Computed values

[r2SCAN+D3] Li2In2GeSe6 (Cc): E_form = -0.84 eV atom⁻¹
[RPBE] α-SnO (P4/nmm): E_form = -1.14 eV atom⁻¹; vs lab value: formation enthalpy = -286.8 kJ/mol (tetragonal, 298.15 K)
[r2SCAN] Hg3AsS4Cl (P63mc): E_form = -0.33 eV atom⁻¹
[MS2] spinel CdIn2O4 (Fd-3m): E_form = -1.46 eV atom⁻¹
[vdW-DF2] B19 TiPt (Pmma): E_form = -0.89 eV atom⁻¹
[PBE] KSbSe2 (P-1): E_form = -0.71 eV atom⁻¹
[LAK] AsSeI (P21/c): E_form = -0.16 eV atom⁻¹
[PBE+D3] BaHo2ZnO5 (Pnma): E_form = -2.98 eV atom⁻¹
[rVV10] bowieite (Rh2S3): E_form = -0.52 eV atom⁻¹; vs lab value: formation enthalpy = -260 kJ/mol (298 K, thermochemical tables)
[r2SCAN] chalcopyrite ZnGeAs2 (I-42d): E_form = -0.23 eV atom⁻¹; vs lab value: formation enthalpy = -73.2 kJ/mol
[PET-OMATPES (a learned potential that was trained on r2SCAN), at its own relaxed structure and not DFT's] chalcocyanite (CuSO4): E_form = -1.21 eV atom⁻¹; vs lab value: formation enthalpy = -769.86 kJ/mol (298 K)
[vdW-DF-cx] CoBr2 (P-3m1): E_form = -0.26 eV atom⁻¹; vs lab value: formation enthalpy = -55 kcal/mol (298 K)
[vdW-DF3-opt2] V5Ge3 (I4/mcm): E_form = -0.38 eV atom⁻¹; vs lab value: formation enthalpy = -331.8 kJ/mol (tetragonal, 298 K)
[r2SCAN+D3] MnB4 (P21/c): E_form = -0.26 eV atom⁻¹
[vdW-DF3-opt2] Bi12SiO20 (I23): E_form = -1.51 eV atom⁻¹
[AM05] Tl6SeI4 (P4/mnc): E_form = -0.53 eV atom⁻¹; vs lab value: formation enthalpy = -609.7 kJ/mol (298 K, EMF)
[r2SCANh] Cs2ZnGe3Te8 (P212121): E_form = -0.53 eV atom⁻¹
[HSEsol] W18O49 (P2/m): E_form = -2.16 eV atom⁻¹; vs lab value: formation enthalpy = -13800 kJ/mol (monoclinic)
[r2SCAN0] LaAl (Cmcm): E_form = -0.55 eV atom⁻¹
[HSE06] δ-YH2 (Fm-3m): E_form = -0.78 eV atom⁻¹; vs lab value: formation enthalpy = -221.8 kJ/mol (cubic, 298 K)
[PET-OMATPES (a learned potential that was trained on r2SCAN), at its own relaxed structure and not DFT's] A15 Nb3Pb: E_form = 0.04 eV atom⁻¹; vs lab value: formation enthalpy = -41.6 kJ/mol (high-temperature direct synthesis calorimetry)
[HSE06] alpha-GaF3: E_form = -2.76 eV atom⁻¹; vs lab value: formation enthalpy = -1160 kJ/mol, or -3.01 eV/atom (298 K, thermochemical tables)
[HSEsol] PdSe (P42/mbc): E_form = -0.52 eV atom⁻¹
[rVV10] Ba2Cu3O4Cl2 (I4/mmm): E_form = -1.71 eV atom⁻¹